Calculated properties

At the WC level, CdMgS4Zn2 [Amm2] shows an effective mass of electrons of 0.17 mₑ. At the r²SCAN level, AlN [Fm-3m] shows a Voigt–Reuss–Hill shear modulus of 243.5 GPa, an E_Hill of 565.5 GPa, an elastic constant C11 of 475.1 GPa, an elastic constant C12 of 179.7 GPa and an elastic constant C44 of 340.5 GPa. When AlN (P63mc) is measured, the shear modulus is 131 GPa (ceramic, average over several tests, plate impact tests). When AlN (hexagonal, P63mc) is measured, the Young's modulus is 350 GPa (ceramic). At the SCAN level, a two-dimensional crystal of CdHgI4 shows an electron affinity χ of 4.95 eV. According to PBE, Cd2AuAg [Fm-3m] has a formation energy of -0.14 eV atom⁻¹. At the r²SCAN+D3(BJ) level, BrKO3 [R3m] (under uniaxial strain of +2.4% in the [1-100] direction) shows a V/N of 16.5 Å^3/atom. In experiments on unstrained BrKO3 (R3m), the volume is 16.95 Å³/atom (diffraction). At the HSE06 level, BaSrTi2O6 [Amm2] (-1.2% biaxial strain in the (001) plane) shows a computed VBM–CBM gap of 3.51 eV. As measured, Ba0.5Sr0.5TiO3 (alloy, Pm-3m) has an optical gap of 3.2 eV (film, spin-coated at 8000 rpm on Si(100), annealed 850 C, reflectance Tauc plot). At the HSE06@PBE level, Cs2GeI6Pb [Fm-3m] (biaxially strained by +3% in the (001) plane) shows a computed direct gap Eg,dir of 1.277 eV. According to PBE, corundum (Al2O3) (biaxially strained by -3.6% in the (0001) plane) has a lattice strain Δd/d0 of the (0001) planes of 1.772 %. According to GFN1-xTB (tight binding), In2PAs [P3m1] (+2% biaxial strain in the (0001) plane) has a lowest optical-branch frequency at the BZ center (negative for an imaginary mode) of 19.51 cm⁻¹. According to r²SCAN+D3(BJ)-ATM, a sheet of SnSeTe (remark: doubtful) has an electron affinity χ of 5.15 eV. According to LDA, BrMn2P [R3m] (pressure: 6 GPa) has a DOS near EF (about ±0.2 eV) of 0.695 states/eV per atom, an average Fermi velocity of 1.897 10⁵ m/s, a spin polarization P close to the Fermi level of 0.15 % and a largest single-site spin moment (m_max) of 3.015 μ_B. According to CHGNet 0.3.0+D3(BJ) (machine-learned potential), W3MoS8 [P-6m2] (-1.5% biaxial strain in the (0001) plane) has a V/N of 17.4 Å^3/atom.